Computed values

[DFT (PBE)] beta-NaS (space group P63/mmc), +0.5% biaxial strain in the (0001) plane: strain energy per atom = 0.245 meV/atom, average in-plane normal stress (+ tensile, − compressive) = 0.340 GPa
[PBEsol+D3] zinc-blende InAs (space group F-43m), -1.5% biaxial strain in the (001) plane: strain energy per atom = 2.877 meV/atom, average in-plane normal stress (+ tensile, − compressive) = -1.141 GPa
[GFN1-xTB (tight binding)] WMoS2Se2 (space group P3m1), +1% biaxial strain in the (0001) plane: volume = 18.6 A^3/atom
[DFT-LDA] HfTiN2 (space group P-6m2), -1% biaxial strain parallel to (11-20): near-Fermi-level density of states (DOS, window half-width ≈ 0.2 eV) = 0.252 states/eV per atom
[DFT (PBEsol)] galena (lead monosulfide) (space group Fm-3m): bulk modulus K = 60 GPa; vs experiment: bulk modulus = 58.6 GPa (galena, 298 K, adiabatic, from single-crystal constants)
[DFT (PBE)] Li5HfP3 (space group C2/c): shortest bond length from Li to its first coordination sphere = 2.517 Å, largest Li–ligand distance in the first coordination shell = 3.119 Å
[rigid-ion Morse (force field)] MgZnO2 (space group Cm), +2% [100] uniaxial strain: volume = 11.9 A^3/atom
[DFT (PBE)] GeHfO4 (space group Cmmm): wavenumber of the lowest-lying optical phonon at the Brillouin zone centre (negative if imaginary) = 138.1 cm^-1, average high-frequency dielectric constant = 4.709, polarization-averaged long-wavelength refractive index = 2.170
[r2SCAN meta-GGA] In8N5P3 (space group P3m1), +3% biaxial strain parallel to (0001): strain energy per atom = 15.67 meV/atom, average in-plane normal stress (+ tensile, − compressive) = 4.340 GPa
[DFT (PBEsol)] TiOCl, sheet, +2.4% biaxial strain in its plane: mean NN distance = 2.167 Å, distance between the outermost atomic planes = 4.821 Å, shortest bond length from Cl to its first coordination sphere = 2.420 Å, largest Cl–ligand distance in the first coordination shell = 2.420 Å
[r2SCAN meta-GGA] Ni3Ga2VO8 (space group R-3m): net magnetization = 0.50 μB per atom
[DFT (PBEsol)] t-zirconium(IV) oxide, +2% biaxial strain parallel to (110) (remark: without LO-TO splitting): ω_max(Γ) = 625 cm^-1; vs experiment: unstrained ZrO2 (tetragonal, P42/nmc): highest zone-centre phonon = 648 cm⁻¹ (powder, Raman spectroscopy)
[DFT (PBE)] Cu2GaAlS4 (space group I-4), +1.5% biaxial strain parallel to (001) (remark: doubtful): largest S–ligand distance in the first coordination shell = 2.341 Å
[GFN1-xTB (tight binding)] GeSi2N4 (space group Cc), -3% biaxial strain parallel to (001): strain energy per atom = 22.22 meV/atom, average in-plane normal stress (+ tensile, − compressive) = -11.22 GPa
[PET-OMAD-S (machine-learned potential)] Cs4GaNbBr12 (space group R-3m), +0.5% [1-100] uniaxial strain: strain energy per atom = 0.051 meV/atom, applied uniaxial stress (σ > 0 for tension) = 0.093 GPa
[DFT-LDA] Ru5GeSi4 (space group R-3m), shear strain of +3.6% between the [1-100] and [11-20] directions: calculated band gap E_g = 0.00 eV
[HSE06 hybrid DFT] LiErSe2 (space group R-3m): maximum site-projected spin moment = 3.002 μ_B
[SevenNet-0 (machine-learned potential)] magnesium titanium trioxide (space group P4mm) (remark: without LO-TO splitting): ω_max(Γ) = 828 cm^-1; vs experiment: MgTiO3 (R-3): highest zone-centre phonon = 714 cm⁻¹ (powder, 293 K, Raman spectroscopy)
[DFT (PBEsol)] HfSi3O8 (space group C2): volume = 18.0 A^3/atom
[SevenNet-l3i5 (machine-learned potential)] ScPb2SbO6 (space group Fm-3m), -0.5% biaxial strain parallel to (111) (remark: doubtful: the cells may differ in a second way, such as a distortion that only some of them made, so their differences needn't come from the stated change): volume = 13.7 A^3/atom
[PBE+D3(BJ)] InGaSe2 (space group R3m), -1.6% biaxial strain parallel to (0001): volume = 26.1 A^3/atom
[MACE-MPA-0 (machine-learned potential)] RbLiTe2 (space group P6_3/mmc): wavenumber of the lowest-lying optical phonon at the Brillouin zone centre (negative if imaginary) = -32.12 cm^-1
[DFT (PBEsol)] CrTi4NbN6 (space group P-3m1), -1% [0001] uniaxial strain: volume = 9.3 A^3/atom
[WC] La2MoN2O2 (space group P-6m2), at 6 GPa: net magnetization = 0.13 μB per atom
[r2SCAN meta-GGA] Ca2SnPBr3 (space group P4/mmm), -0.75% [100] uniaxial strain: volume = 29.4 A^3/atom
[r2SCAN meta-GGA] SnSiC2 (space group P3m1), -2% [0001] uniaxial strain: hole effective mass (harmonic mean over directions) = 0.489 m_0
[DFT-LDA] CrCuSeTe (space group P3m1), +1.6% [0001] uniaxial strain: net magnetization = 0.76 μB per atom
[DFT (PBE)] Ag5CuGaSn (space group Pmm2): largest Ga–ligand distance in the first coordination shell = 2.987 Å
[PW91] wurtzite AlSb (space group P63mc): calculated E_g (direct) = 0.941 eV; vs experiment: AlSb (phase not stated): smallest direct gap = 2.3 eV (298 K, at zone centre)
[DFT (PBEsol)] lead metastannate (space group Pnma): E_f = -1.50 eV atom⁻¹
[r2SCAN meta-GGA] SnWSe4 (space group P2/m) (remark: doubtful: it includes the strain energy of another functional's geometry): E_f = -0.32 eV atom⁻¹
[mBJ] Hg4TeSe3 (space group P-43m), +1% biaxial strain parallel to (001): calculated band gap E_g = 0.00 eV